Formula & Space group & Case & Theory & Calculated electronic band gap [eV] & lab value \\
\hline
alpha-lithium iodate & - & - & DFT (PBE) & 3.6 & band gap = 4.37 eV (room-temperature experimental gap) \\
SrSi2 & P6/mmm & on the lattice of SrGa2 & r²SCAN+D3(BJ)-ATM & 0.0 & unstrained SrSi2 (P4132): band gap = 0.04 eV (infrared optical conductivity) \\
KSe3Br & R3m & - & DFT (r2SCAN) & 1.2 & - \\
NaH (sodium hydride) & Fm-3m & - & HSE06@PBE & 4.9 & - \\
NaCl-type tin selenide & - & - & DFT (PBEsol) & 0.0 & SnSe (orthorhombic distorted rock salt): band gap = 0.9 eV (300 K, indirect) \\
BeZnSe2 & P-4m2 & - & PBEsol+D3(BJ) & 2.4 & - \\
InNaSe$_2$ & R-3m & pressurized to 4 GPa & PBE+D3 & 1.0 & - \\
Ti2MoCN2 & P3m1 & - & DFT (PBE) & 0.0 & - \\